DFT results

GGA-PBEsol gives a sheet of Mo3S4Te2 a theoretical maximum gap around the Fermi energy of 1.467 eV and a theoretical highest occupied to lowest unoccupied eigenvalue gap of 1.467 eV.
WC predicts that a Sn-on-Ga substitution (SnGa) in Al3As3Ga3P2Sb [P31m, no. 157] (1 in 9) has a theoretical maximum gap around the Fermi energy of 0.853 eV and a theoretical highest occupied to lowest unoccupied eigenvalue gap of 0.000 eV.
HSE06@PBE gives S substituting for Br in CsK3Br4 [Im-3m] (1 in 16) a theoretical maximum gap around the Fermi energy of 2.568 eV, a theoretical highest occupied to lowest unoccupied eigenvalue gap of 1.772 eV, a total spin magnetic moment of the cell of 1 μ_B and a max. atomic spin moment m_s of 0.430 μ_B.
HSE03 predicts that a neutral Al vacancy defect (VAl) (site 5 of 5) in GaAl5P6 (gallium aluminum phosphide) [P3m1, no. 156] (36-atom cell) (remark: doubtful: the moment doesn't fit the electron count, so bands are partly filled on this k-mesh) has a theoretical maximum gap around the Fermi energy of 1.387 eV, a theoretical highest occupied to lowest unoccupied eigenvalue gap of 0.000 eV, a total spin magnetic moment of the cell of 1.999 μ_B and a max. atomic spin moment m_s of 0.292 μ_B.
MS2 predicts that neutral interstitial Li (Li_i) in hexagonal diamond Si [P6_3/mmc, no. 194] (48-atom cell) has a theoretical maximum gap around the Fermi energy of 0.844 eV and a theoretical highest occupied to lowest unoccupied eigenvalue gap of 0.000 eV. Experimentally, undoped Si (4-layer polytype, P63/mmc) has a band gap of 1.2 eV (optical transmission).
GGA-PBE predicts that a neutral Pb vacancy defect (VPb) (site 1 of 2) in CsTlPb2F6 (cesium thallium lead fluoride) [R3, no. 146] (30-atom cell) (remark: doubtful) has a theoretical maximum gap around the Fermi energy of 2.764 eV and a theoretical highest occupied to lowest unoccupied eigenvalue gap of 0.345 eV.
HSE06@PBE predicts that Ba2PbSnO6 (barium lead tin oxide) [C2/m, no. 12] has a theoretical maximum gap around the Fermi energy of 1.112 eV and a theoretical highest occupied to lowest unoccupied eigenvalue gap of 0.933 eV.
HSE gives a neutral Sb vacancy defect (VSb) (site 2 of 2) in ordered BiSbSe1.5Te1.5 [Cm, no. 8] (30-atom cell) a theoretical maximum gap around the Fermi energy of 0.383 eV, a theoretical highest occupied to lowest unoccupied eigenvalue gap of 0.000 eV, a total spin magnetic moment of the cell of 0.995 μ_B and a max. atomic spin moment m_s of 0.156 μ_B.
LDA predicts that Au substituting for Ge (site 1 of 2) in SnGe2SeTe2 [Cm] (1 in 8) has a theoretical maximum gap around the Fermi energy of 0.444 eV and a theoretical highest occupied to lowest unoccupied eigenvalue gap of 0.000 eV.
r²SCAN predicts that ordered Ga0.25Al0.75Sb0.5As0.5 [Amm2, no. 38] has a theoretical maximum gap around the Fermi energy of 0.795 eV and a theoretical highest occupied to lowest unoccupied eigenvalue gap of 0.795 eV.
GGA-PBE gives a Se-on-Cl substitution (SeCl) in ClCs2PRb2 [R-3m, no. 166] (1 in 4) (remark: doubtful) a theoretical maximum gap around the Fermi energy of 0.280 eV.
HSE gives GeMgO6Ti2 [R3, no. 146] a theoretical maximum gap around the Fermi energy of 2.754 eV and a theoretical highest occupied to lowest unoccupied eigenvalue gap of 2.754 eV.